Calculated properties

| Compound | Symmetry | System | Functional | Remark | Result | expt. |
|---|---|---|---|---|---|---|
| Ca2MgAuN | P4/mmm | on the lattice of Ca2MgZnN | GGA-PBEsol | - | elastic constant C33 122.1 GPa; elastic constant C44 33.24 GPa; Poisson's ratio (Hill average) 0.257; longitudinal speed of sound in a polycrystal 4.481 km/s; transverse speed of sound in a polycrystal 2.564 km/s; elastic Debye temperature 312.6 K | - |
| TaNbS4 | P-3m1 | +2% biaxial strain in the (0001) plane, other dimensions held | HSE06+D3(BJ) | - | density of states within about 0.4 eV of the Fermi level 0.589 states/eV per atom; energy relative to the unstrained cell 12.19 meV/atom; mean in-plane stress, positive in tension 5.412 GPa | - |
| MgPbSe2 | Pmc2_1, no. 26 | - | HSE | - | onset of strong absorption (10 per μm) 3.164 eV; reflectance at 589 nm 20.13 %; refractive index at 589 nm 2.627; extinction coefficient at 589 nm 0.000; refractive index at 193 nm 1.838; extinction coefficient at 193 nm 1.629 | - |
| Ti3MoRu3Co | P4mm | - | MACE-MPA-0 (machine-learned potential) | - | lowest optical phonon at the zone centre (negative if imaginary) 69.11 cm⁻¹ | - |
| CaLa3Te4 | Cmmm | - | PET-MAD-S 1.6 (machine-learned potential) | - | formation energy -1.82 eV/atom | - |
| Sn2BaTe3 | P-3m1, no. 164 | uniaxially strained by +1.2% along [0001] | vdW-DF2 | - | calculated smallest direct gap 0.822 eV | - |
| AlBi2S4I | C2/m, no. 12 | - | GGA-PBEsol | - | calculated smallest direct gap 1.498 eV | - |
| VMoTe4 | P-3m1, no. 164 | -2% biaxial strain parallel to (0001) | r2SCAN+rVV10 | - | net magnetic moment 0.17 μB/atom | - |
| Y4N2STe2 | C2/m, no. 12 | uniaxially strained by +0.8% along [001] | PET-MAD-S 1.6 (machine-learned potential) | - | volume 24.3 Å³/atom | - |
| Bi4CoFe4 | I4/m, no. 87 | - | GGA-PBEsol | - | calculated band gap 0.00 eV | - |
| AlAu2Mn | Pmmm, no. 47 | - | PBEsol+DMFT | - | largest lasting moment of a d shell in the paramagnet 3.611 μB; largest instantaneous moment of a d shell 3.728 μB | - |
| MoHf2SiC4 | P3m1, no. 156 | P3m1 atomic arrangement with 10% mixed pairs | PET-MAD-S 1.6 (machine-learned potential) | - | energy relative to the P3m1 order with 40% unlike pairs 9.400 meV/atom | - |
| W2Ba3N6 | I4/mmm, no. 139 | - | HSE | - | density of states within about 0.4 eV of the Fermi level 0.077 states/eV per atom | - |
| Mg6BiSbN | F-43m | +3% biaxial strain in the (001) plane | r²SCAN | - | density of states within about 0.2 eV of the Fermi level 0.348 states/eV per atom; energy relative to the unstrained cell 3.276 meV/atom; mean in-plane stress, positive in tension 1.258 GPa | - |
| SnAgPd2 | P4/mmm, no. 123 | using the Pd2CuSn cell parameters | GGA-PBEsol | - | density of states within about 0.2 eV of the Fermi level 0.418 states/eV per atom; mean Fermi velocity 6.558 10⁵ m/s; shear modulus (Hill average) 65.35 GPa; Young's modulus (Hill average) 179.3 GPa; elastic constant C11 291.0 GPa; elastic constant C12 196.3 GPa | - |
| CuMo4GeC2 | P-6m2, no. 187 | using the Mo4AuGeC2 cell parameters | r²SCAN | - | mean distance to the nearest neighbour 2.281 Å; mean distance from the Cu site to its 12 nearest neighbours 2.965 Å | - |
| VCo2Pb | Fm-3m | - | GGA-PBEsol | - | formation energy 0.27 eV/atom | - |
| Au2B2S2TeSe | C2, no. 5 | - | MACE-MPA-0 (machine-learned potential) | - | volume 19.6 Å³/atom | - |
| Zn3Pd2Ce | P6/mmm, no. 191 | - | LDA | - | density of states within about 0.2 eV of the Fermi level 1.799 states/eV per atom; spin polarisation near the Fermi level 54.99 %; largest spin moment on one atom 0.586 μB | - |
| FePbIn2Cl6 | R-3, no. 148 | uniaxially strained by -0.8% along [11-20] | GGA-PBEsol | - | lattice constant c 16.82 Å; density 4.344 g/cm³; mean distance to the nearest neighbour 2.604 Å | - |
| SbGa3Se4Te2 | Cm, no. 8 | uniaxially strained by +1.6% along [100] | HSE | - | calculated smallest direct gap 1.836 eV | - |
| Mg2GeO4 (magnesium orthogermanate) | I-42d, no. 122 | +1.5% biaxial strain parallel to (001) | rigid-ion Morse (force field) | - | volume 12.5 Å³/atom | unstrained Mg2GeO4 (Fd-3m): volume = 10.01 Å³/atom (diffraction) |
| Mg2CdZnTe4 | Cm | -1.5% uniaxial strain along [001] | HSE | - | lattice constant a 16.77 Å; lattice constant b 4.551 Å; lattice constant c 7.725 Å; density 4.676 g/cm³; mean distance to the nearest neighbour 2.732 Å; shortest distance from Te to its first shell of neighbours 2.673 Å | - |
| Ti2SiWC4 | P3m1, no. 156 | - | HSE | - | lowest optical phonon at the zone centre (negative if imaginary) 73.40 cm⁻¹ | - |
| NaH6PO6 | P2_12_12_1, no. 19 | pressure: 2.5 GPa | r²SCAN | doubtful: two programs disagree under PBEsol | lattice constant c 11.25 Å | NaH6PO6 (P212121): a = 6.606, b = 7.275, c = 11.384 Å (diffraction, on the paper's own axes) |
| CrB-type niobium monoboride | Cmcm, no. 63 | +3% (010) biaxial strain, out-of-plane dimension fixed | r²SCAN | - | density of states within about 0.2 eV of the Fermi level 0.233 states/eV per atom; mean Fermi velocity 5.635 10⁵ m/s; energy relative to the unstrained cell 40.87 meV/atom; mean in-plane stress, positive in tension 18.01 GPa | - |
| trirutile lithium hexafluorotitanate | - | pressure: 9 GPa | GGA-PBEsol | - | lowest optical phonon at the zone centre (negative if imaginary) -33.07 cm⁻¹; mean electronic relative permittivity 2.632; long-wavelength refractive index (mean over directions) 1.622; birefringence (extraordinary less ordinary index) 0.028 | - |
| CdLi2SiS2Se2 | Pc, no. 7 | - | r²SCAN | - | hole mass (harmonic mean over directions) 1.008 m_e; median energy of the optical transitions 6.718 eV; energy relative to the Fmm2 order -2.940 meV/atom | - |
| GaAu6Pd | I4/mmm, no. 139 | - | r2SCAN+D3(BJ)-ATM | - | volume 16.8 Å³/atom | - |
| C3ClN | P2_1/m, no. 11 | pressure: 3 GPa | DSH | - | calculated smallest direct gap 5.945 eV | - |
| AlFe2RuC | P4/mmm, no. 123 | parallel spin alignment | r²SCAN | doubtful | volume 11.6 Å³/atom | - |
| SeO3 (selenium trioxide) | P-42_1c, no. 114 | pressure: 2 GPa | r2SCAN+D3(BJ) | - | mean electron effective mass 0.59 m_e | - |